DFT results

HSE06 hybrid DFT run on Fe₂Pt [Fm3̄m] finished: volume = 17 Å³/atom
DFT (PBEsol) run on C₃Ca₂N₆Zn [C2/m], external pressure of 16 GPa finished: volume = 11 Å³/atom
DFT (PBEsol) run on Mg₃Se₅Zn₂ [C2/m] finished: volume = 19 Å³/atom
HSE06 hybrid DFT run on Au₅Mn [P6̄2m] finished: volume = 17 Å³/atom
DFT (PBEsol) run on LaPbSbO6 [P312], at 20 GPa finished: volume = 13 Å³/atom
HSE06 hybrid DFT run on Ge₂Ta [Fddd] finished: volume = 16 Å³/atom; vs measured: Ge2Ta (P6222): volume 15.79 Å³/atom (diffraction)
r2SCAN meta-GGA run on GeSi₂ [I4̄m2], -3% (001) biaxial strain finished: volume = 20 Å³/atom
r2SCAN meta-GGA run on Mg₂SeTe [R3̄m] finished: volume = 23 Å³/atom
optB88-vdW run on B2 PtSc [Pm3̄m] finished: volume = 18 Å³/atom; vs measured: volume 17.45 Å³/atom (diffraction)
DFT (PBEsol) run on BaCu₂GeS₄ [P3₁21], external pressure of 2 GPa finished: volume = 20 Å³/atom; vs measured: BaCu2GeS4 (P31) at ambient pressure: volume 21.65 Å³/atom (diffraction)
r2SCAN meta-GGA run on Br₂F₂PdRb₂ [Pmm2] finished: volume = 28 Å³/atom
HSE06 hybrid DFT run on AuSbSn [P3m1], external pressure of 1.5 GPa finished: volume = 24 Å³/atom
WC run on F₃InV [Pm3̄m] finished: volume = 14 Å³/atom
HSE06 hybrid DFT run on Fr2KAsH2F4 [I4/mmm] finished: volume = 21 Å³/atom
vdW-DF-cx run on chalcopyrite BCuSe₂ [I4̄2d], -4.5% (100) biaxial strain finished: volume = 17 Å³/atom
HSE12s+SOC run on As₂CaLaPd₂ [P3̄m1], +3.6% [112̄0] uniaxial strain finished: volume = 22 Å³/atom